DFT results

| formula | space group | method | remark | result | observed |
|---|---|---|---|---|---|
| Zn2NBr | Pnma | HSE06@PBE | - | computed min. direct gap 3.070 eV | Zn2NBr (Pna21): band gap = 3.28 eV |
| Ru4Ge3C | R3 | PW91 | doubtful: the gap is so narrow that the bands may be crossed or inverted | computed min. direct gap 0.157 eV | - |
| B1 aluminium arsenide | - | DFT (r2SCAN) | - | DOS within ~0.2 eV of EF 0.351 states/eV per atom; average electron speed at the Fermi level 7.258 10⁵ m/s | - |
| KLaSn2O6 | P4/mmm | HSE06@PBE | - | computed min. direct gap 3.267 eV | - |